| Formula | Space group | System | Functional | Remark | Result | experimental value |
|---|---|---|---|---|---|---|
| NbRh₆Ga intermetallic | P4/mmm, no. 123 | - | PET-OMat-S (machine-learned potential) | - | bulk elastic modulus 224 GPa | - |
| aluminum niobium oxide (Al₃NbO₇) | Pnma, no. 62 | - | MACE-MPA-0 (machine-learned potential) | - | atomic volume 13.6 Å³ per atom | - |
| tetragonal Sr₃Ru₂O₇ | - | - | vdW-DF | - | average DOS within approximately ±0.4 eV of the Fermi level 0.452 states/eV per atom; spin polarization ratio near the Fermi energy -23.20 %; maximum spin magnetic moment on a single atom 1.149 μ_B | - |
| niobium oxide (NbO₂) | C2/m, no. 12 | - | HSE | - | atomic volume 13.4 Å³ per atom | NbO2 (I41/a): volume 11.69 Å³/atom (diffraction) |
| In₂C₃N₆ | C2/m, no. 12 | - | r²SCAN | - | atomic volume 11.6 Å³ per atom | - |
| RuFeP4 | P2/m | +2% biaxial strain in the (001) plane | GGA-PBEsol | - | calculated lowest direct band-gap energy E_dir 0.427 eV | - |
| cobalt nickel silicide (CoNi₇Si₂) | I4/mmm, no. 139 | - | PBEsol+SOC | not the ground state | maximum spin magnetic moment on a single atom 1.823 μ_B; maximum absolute m_orb over all atomic sites 0.094 μ_B | - |
| alpha-PbO2-type GeO₂ | - | -3% (010) biaxial strain | r²SCANh | - | calculated E_g 4.23 eV | unstrained GeO2 (rutile, P42/mnm): band gap 4.68 eV (10 K, optical absorption) |
| Ta₂Au₃ intermetallic | I4/mmm, no. 139 | - | WC | - | average DOS within approximately ±0.2 eV of the Fermi level 0.596 states/eV per atom | - |
| K₄Cd₄As₂BiSb | I4mm, no. 107 | -1.2% (110) biaxial strain | HSE | - | calculated lowest direct band-gap energy E_dir 0.564 eV; E_strained − E_unstrained 1.618 meV atom⁻¹; average in-plane stress (σ_xx + σ_yy)/2 (tensile > 0) -0.729 GPa | - |
| Co₃Ni₄ intermetallic | C2/m, no. 12 | - | LDA | doubtful: it includes the strain energy of another functional's geometry | ΔH_f 0.03 eV/atom | - |
| Pb2CdSnTe4 | R3m | - | TPSS | - | harmonic mean of the directional hole effective masses 0.344 mₑ | - |
| cadmium indium vanadium arsenide (Cd₂InVAs₄) | I-4, no. 82 | +1.5% (001) biaxial strain | rSCAN | - | calculated E_g 0.00 eV | - |
| Sc₄CoAg₃ intermetallic | P4/mmm, no. 123 | uniaxial strain ∥ [001]: +3.6%, transverse dimensions constant | GGA-PBEsol | - | E_strained − E_unstrained 8.212 meV atom⁻¹; applied uniaxial stress (σ > 0 for tension) 4.086 GPa | - |
| Cd₂Zn₃SeSTe₃ | Cm, no. 8 | Cm configuration, 56% heteroatomic pairs | PET-MAD-S 1.6 (machine-learned potential) | - | energy relative to the Cm ordering with 67% unlike pairs 0.491 meV atom⁻¹ | - |
| Mn₂InGa intermetallic | P4/mmm, no. 123 | - | SevenNet-l3i5 (machine-learned potential) | - | bulk elastic modulus 66 GPa | - |
| LaAuCuGa₂ intermetallic | P4/nmm, no. 129 | +1% biaxial strain in (001), no Poisson relaxation | SevenNet-l3i5 (machine-learned potential) | - | E_strained − E_unstrained 2.160 meV atom⁻¹; average in-plane stress (σ_xx + σ_yy)/2 (tensile > 0) 1.687 GPa | - |
| AcLaTl₂Te₃Se | C2/m, no. 12 | +1% biaxial strain in (001), no Poisson relaxation | HSE | - | electron band mass 0.67 mₑ | - |
| PbGe₄Se₃Te₂ | I4mm, no. 107 | - | LDA | - | atomic volume 24.8 Å³ per atom | - |
| C₄H₂₀Cl₆Ir₂O₆ | P-1, no. 2 | under 2 GPa pressure | HSE06+D3 | - | calculated lowest direct band-gap energy E_dir 3.827 eV | - |
| PbSiGe₂ | Amm2, no. 38 | - | GGA-PBEsol | - | ΔH_f 0.21 eV/atom | - |
| tin bromide (SnBr₂) | Pnma, no. 62 | ε_[001] = -1.5%, uniaxial | MS1 | - | electron band mass 0.58 mₑ | - |
| Mn3AuN | P-4m2 | - | SCAN | - | net spin moment 0.00 μ_B/atom | - |
| silver bismuth selenide (Ag₃BiSe₄) | I-42m, no. 121 | +2.4% biaxial strain in (001), no Poisson relaxation | GGA-PBEsol | - | calculated E_g 0.00 eV | - |